When marcasite FeS2 [Pnnm] is calculated with HSE, the HSE06 BTE lattice thermal conductivity κ_L in the best-conducting direction at 300 K is 91.92 W/m·K.
We ran HSE on orthorhombic NaNbSiO₅ [#33] and found that its computed bandgap energy is 5.14 eV.
We ran r²SCAN on hexagonal W₂Be₂C₃ [#194] and found that its volume per atom is 8.7 Å³ per atom.
When Heusler Fe₂TiSn is calculated with r2SCAN+rVV10, the volume per atom is 14.2 Å³ per atom. As measured, Fe2TiSn (Fm-3m) has a volume of 14.01 Å³/atom (diffraction).
We ran r2SCAN+rVV10 on rhombohedral Li₂PbTeO₆ [#146] and found that its E_form is -1.52 eV per atom.
When cubic KSrGeNbO₆ [#216] (temperature: 300) is calculated with Boltzmann equation in r2SCAN, the average lattice thermal conductivity at 300 K (r2SCAN) is 8.9 W/m·K, the lattice contribution to the thermal conductivity along the least conducting axis at 300 K, calculated by solving the BTE with the r²SCAN functional is 8.94 W/m·K, the max/min LTC anisotropy at 300 K (DFT-r2SCAN + BTE) is 1.00, the r2SCAN Boltzmann-equation mean phonon linewidth relative to frequency at 300 K is 1.90 % and the relative coherence contribution to the lattice thermal conductivity at 300 K (BTE, r2SCAN) is 7.00 %.
When rhombohedral CsTa₃O₈ [#167] is calculated with HSE, the volume per atom is 19.4 Å³ per atom.
When orthorhombic Sc₂SnO₄ [#62] is calculated with B3LYP, the computed minimum vertical gap between the valence and conduction bands is 3.88 eV, the computed SOC-corrected band gap is 3.74 eV, the crystal density is 4.88 g/cm3 and the formation energy with respect to competing phases is 193 meV per atom.
We ran r2SCAN+rVV10 on rhombohedral NaTmZnS₃ [#160] (remark: 4f moments left out) and found that its magnetic moment is 0.00 Bohr magnetons per atom.
We ran r²SCAN on rhombohedral lead hafnate (PbHfO₃) [#161] (remark: without LO-TO splitting) and found that its highest Γ-point phonon frequency is 807 cm⁻¹.
When rhombohedral AlGeS [#166] is calculated with HSE, the minimum direct CB1–CB2 splitting near the CBM (HSE06, up to 5 eV) is 0.16 eV and the limited electron density-of-states effective mass (HSE06) is 1.89 m_0.
When MoB4 [P63/mmc] is calculated with r²SCAN, the bulk modulus is 289 GPa.
When Ca2Al3Zr16N21 [R3m] is calculated with r²SCAN, the E_form is -1.84 eV per atom.
We ran linear response in r2SCAN on tetragonal Sc₂ZrC₄ [#123] (spin-orbit: if heavy) and found that its electron-phonon coupling constant is 0.41.
When rhombohedral RbB₂AsO₆ [#148] is calculated with r²SCAN, the volume per atom is 12.3 Å³ per atom.
When tetragonal CrHfSbO₆ [#102] is calculated with Boltzmann equation in r2SCAN+U (remark: without scattering by spins), the r2SCAN+U Boltzmann-transport phonon thermal conductivity anisotropy factor (highest/lowest direction) at T = 300 K is 1.08, the lattice thermal conductivity κ_l along the lowest-conductivity direction, calculated with r²SCAN+U at 300 K is 17.3 W/m·K and the directionally averaged κ_L at 300 K (BTE, r2SCAN+U) is 17.77 W/m·K.
We ran Meep, on r2SCAN with the gap of HSE06 on WO3 [R-3c] (gap: HSE06) and found that its mask-induced best-focus difference between two pitches is 8.8 nm and its image contrast of the mask's dense lines is 94.1 %.
We ran r2SCAN+rVV10 on rhombohedral CsK₂Ag₃P₂ [#166] and found that its bulk modulus is 31 GPa.
We ran r²SCAN on SrNiH3 [Pm-3m] and found that its minimum plasma frequency over polarization directions is 4.89 eV, its intermediate-to-maximum principal plasma frequency ratio is 1, its α_sol (flat surface) is 44 %, its visible light transmittance of a film 200 nm thick is 6 %, its negative of the ratio of the real to the imaginary part of the permittivity at 555 nm is 0.00 and its spectral reflectance at 555 nm is 14 %.
When tetragonal TlCuCd₂Sb₂Se₄S₂ [#121] is calculated with r²SCAN, the magnetic moment is 0.00 Bohr magnetons per atom.
When orthorhombic Zn₃TiGe₂N₆ [#33] is calculated with Meep, on r2SCAN with the gap of HSE06, the flat-lens zone efficiency η under 532 nm illumination is 55 %.
We ran r²SCAN on rhombohedral ScHfTe₃ [#148] and found that its crystal density is 6.86 g/cm3, its formation energy with respect to competing phases is 1 meV per atom, its cohesive energy (E_coh) is 4.62 eV per atom and its DOS at E_F is 0.44 per eV per atom.
When tetragonal BeHgSi₂As₄ [#82] is calculated with HSEsol (remark: without LO-TO splitting), the highest Γ-point phonon frequency is 494 cm⁻¹.
We ran r²SCAN on tetragonal Co₃Ni₄Zn [#139] and found that its computed bandgap energy is 0.00 eV.
We ran r2SCAN+rVV10, at 300 K with vibrations on A7 P [R-3m] and found that its vibrationally corrected r²SCAN volume at 300 K is 16.01 Å³ per atom. In experiments on P (Cmce), the volume is 19.03 Å³/atom (293 K, diffraction).
When orthorhombic BaHgGeTe₄ [#40] (temperature: 300) is calculated with Boltzmann equation in r2SCAN, the average lattice thermal conductivity at 300 K (r2SCAN) is 0.46 W/m·K, the lattice contribution to the thermal conductivity along the least conducting axis at 300 K, calculated by solving the BTE with the r²SCAN functional is 0.38 W/m·K, the max/min LTC anisotropy at 300 K (DFT-r2SCAN + BTE) is 1.34, the r2SCAN Boltzmann-equation mean phonon linewidth relative to frequency at 300 K is 5.57 % and the relative coherence contribution to the lattice thermal conductivity at 300 K (BTE, r2SCAN) is 21.21 %.
When cubic CaIn₃F₈ [#221] is calculated with r2SCAN+rVV10, the E_form is -2.75 eV per atom.
We ran r2SCAN+U on delafossite copper scandium oxide [#166] (temperature: 300) and found that its average lattice thermal conductivity of the isotopically pure crystal at 300 K (BTE, r2SCAN+U) is 25.73 W/m·K, its Γ_4ph/Γ_total of heat-carrying phonons at 300 K (r2SCAN+U, BTE) is 16.6 % and its thermal-conductivity-weighted median phonon mean free path Λ_50 at 300 K (Boltzmann transport, r2SCAN with Hubbard U) is 79.9 nm.
We ran r2SCAN+rVV10 on monoclinic Li₂ScZrSb₈O₁₅N [#5] and found that its crystal density is 5.22 g/cm3, its formation energy with respect to competing phases is 35 meV per atom and its cohesive energy (E_coh) is 4.86 eV per atom.
When cubic FeHfTe [#216] is calculated with r2SCAN+rVV10, the crystal density is 11.14 g/cm3, the formation energy with respect to competing phases is 249 meV per atom and the cohesive energy (E_coh) is 5.08 eV per atom.
When SnGe2I6 [R-3] (carriers: holes) is calculated with HSE06 with spin-orbit coupling where it matters, averaged at 300 K, the HSE06 mean hole effective mass m_h* is 1.20 m_0.
We ran HSE on trigonal Zn₄GeO₆ [#143] and found that its computed minimum vertical gap between the valence and conduction bands is 3.39 eV, its computed SOC-corrected band gap is 3.39 eV, its crystal density is 4.88 g/cm3 and its formation energy with respect to competing phases is 42 meV per atom.